Compound, Symmetry, System, Functional, Remark, Result, experiment
Be2SiS2Br4, Ibam, Al on Si's site, "r2SCAN+rVV10, against HSE06's band edges", relaxed again to a volume 9% smaller than its try's, energy of the defect's acceptor level (E_VBM = 0) 1.37 eV; deepest defect level measured from the nearest band edge 1.37 eV; E_peak of the acceptor emission 2.98 eV; classical capture barrier 9.54 eV, -
half-Heusler LiZnP, -, -, r2SCAN+rVV10, -, computed band-gap energy 1.52 eV, band gap = 2.04 eV (optical measurement at room temperature)
ZnGaZrN₃, P6₃mc, -, hybrid DFT (HSE06), -, net magnetization 0.00 Bohr magnetons per atom, -
Sc₆Hf₂C₇, Fm-3m, -, DFT (r2SCAN), -, G 106 GPa; E 259 GPa, -